## phi-AgIn2
PET-MAD-S 1.6 (machine-learned potential) results
ΔEf: 0.0 eV atom⁻¹

## PbHg2MgTe2S2 (space group C2, monoclinic)
LDA results
remark: doubtful: it includes the strain energy of another functional's geometry
ΔEf: -0.4 eV atom⁻¹

## Rb2In2SiGe3O12 (space group P1)
PBEsol results
Debye temperature derived from elastic moduli: 416.7 K

## La3Al4Ge2 (space group P-62m, hexagonal)
PBEsol results
remark: doubtful
phonon-limited basal-plane resistivity at 300 K: 107.1 μΩ cm
ρc (phonon-limited, 300 K): 30.48 μΩ cm
electron-phonon coupling strength λ: 0.231
electron MFP at 300 K: 7.764 nm

## L12-ordered CoPt3
HSE12s results
lowest zone-centre optic mode frequency (negative when imaginary): 111.7 cm^-1

## Ca4LaB3O10 (space group Cm, monoclinic), at a pressure of 7.5 GPa
r²SCAN results
V/N: 12 Å³ per atom
experiment: Ca4LaB3O10 (Cm) at ambient pressure: volume 13.01 Å³/atom (diffraction)

## ordered Ba0.5Sr0.5Ga (space group P4/mmm, tetragonal)
HSE06 results
D(E) averaged from about 0.2 eV below to about 0.2 eV above EF: 0.473 states/eV per atom
average Fermi velocity: 7.037 10⁵ m/s

## CuScSe2 (space group P3m1, trigonal)
OFR2 results
V/N: 23 Å³ per atom

## Sn4TiS4Se6 (space group P3m1, trigonal)
r²SCAN+rVV10 results
calculated minimum direct band gap: 0.596 eV

## BaSr5O2S4 (space group Cm)
evGW@r²SCAN results
calculated band gap: 4.4 eV

## ordered YHf0.5Ti0.5NO2 (space group C2, monoclinic)
r²SCAN results
mean nearest-neighbour (NN) distance of titanium for a coordination number of 6: 2.028 Å
mean nearest-neighbour (NN) distance of hafnium for a coordination number of 6: 2.101 Å

## Al2SbAs (space group P4/mmm), +1.2% uniaxial strain along [110]
HSE06 results
V/N: 21 Å³ per atom

## Hf2S4BrCl3 (space group P1)
r²SCAN results
remark: doubtful: it includes the strain energy of another functional's geometry
ΔEf: -1.6 eV atom⁻¹

## VPtGa (space group P-62m)
PBEsol results
magnetic moment: 0.2 μB/atom

## KLaSTe (space group R3m, rhombohedral)
MS2 results
calculated band gap: 1.9 eV

## MgAg2SnSe4 (space group I-42m)
PET-OMAD-S (machine-learned potential) results
lowest zone-centre optic mode frequency (negative when imaginary): 26.64 cm^-1
Tr(κL)/3 at 300 K: 0.696 W m⁻¹ K⁻¹
κL perpendicular to c at 300 K: 0.732 W m⁻¹ K⁻¹
κL along the c axis at 300 K: 0.624 W m⁻¹ K⁻¹
average lattice thermal conductivity of the isotopically pure crystal at 300 K: 0.699 W m⁻¹ K⁻¹

## CuYO2 (space group C2/m, monoclinic)
PBEsol+U results
calculated band gap: 2.8 eV
experiment: CuYO2 (phase not stated): optical gap 3.5 eV

## Hf5Au (space group P4/mmm)
r²SCAN results
ΔEf: -0.2 eV atom⁻¹

## Cu4TiTe4 (space group I-42m, tetragonal), +1.5% [110] uniaxial strain, lateral dimensions fixed
r²SCAN results
remark: without LO-TO splitting
maximum zone-center phonon frequency (no LO-TO splitting): 278 cm^-1

## Y2Si2CN6 (space group Immm, orthorhombic)
PBEsol results
calculated band gap: 0.5 eV

## Mn3Rh (space group Pm-3m, cubic)
PET-OMat-S (machine-learned potential) results
ΔEf: -0.1 eV atom⁻¹

## Sn3Se2Te4 (space group P-3m1, trigonal), in the Zr3Se2Te4 lattice
rev-vdW-DF2 results
calculated band gap: 0.0 eV

## BaSrZnTeO6 (space group Cm)
r²SCAN results
mass density: 6.532 g/cm3
average nearest-neighbor distance: 2.105 Å
lattice constant a: 9.856 Å
lattice parameter b: 5.696 Å
c: 5.707 Å
conventional unit cell angle β: 125.4 degrees

## KAlSbH (space group R3m, rhombohedral)
RPA@r²SCAN results
ΔEf: -0.5 eV atom⁻¹